{"formula": "TiMoMnAl", "sg": "No. 216", "xc": "r²SCAN", "maximum atomic magnetic moment μ_max [μB]": 3.35, "J_s [T]": 0.43, "magnitude of the spin polarization at the Fermi level [%]": 27, "energetic preference for ferromagnetism over the lowest-lying alternative ordering [meV per magnetic atom]": 23.8}
{"formula": "Mg2SiO4", "sg": "P4/nmm", "xc": "r²SCAN", "V/N [A^3/atom]": 12.2, "measured": "Mg2SiO4 (Pnma): volume 10.31 Å³/atom (77 K, diffraction)"}
{"formula": "Zn3WO6", "sg": "No. 193", "xc": "r²SCAN", "net spin moment [Bohr magnetons per atom]": 0.00}
{"formula": "Al2TiO5", "sg": "No. 15", "case": "spin polarization neglected", "xc": "r²SCAN", "formation energy [eV/atom]": -3.29, "measured": "Al2TiO5 (rhomb, Cmcm): formation enthalpy -2607.1 kJ/mol (298 K)"}